Computed values

Task: estimate the PBEsol result for monoclinic ordered Ga0.75Al0.25N (space group Pm) (20 GPa).
Answer: unit cell dimension a 4.994 angstrom, unit-cell parameter b 3.075 angstrom, length of lattice vector c 5.321 angstrom, density 5.938 g/cm^3, avg. NN distance rNN 1.864 angstrom and shortest Al–X distance (X in the first shell) 1.841 angstrom

Task: estimate the PBE result for rhombohedral GaAlO3 (space group R3c).
Answer: atomic volume 9 A^3/atom

Q: What does GFN1-xTB (tight binding) give for alpha-trisilicon tetranitride (space group P31c) (uniaxial [0001] strain of +1.6%)?
A: The atomic volume is 12 A^3/atom.
Measurements on unstrained Si3N4 (P31c) find a volume of 10.49 Å³/atom (diffraction).

Task: estimate the SevenNet-l3i5+D3(BJ) (machine-learned potential) result for rhombohedral AgLi3F4 (space group R-3m) (remark: without LO-TO splitting).
Answer: maximum zone-center phonon frequency (no LO-TO splitting) 554 cm⁻¹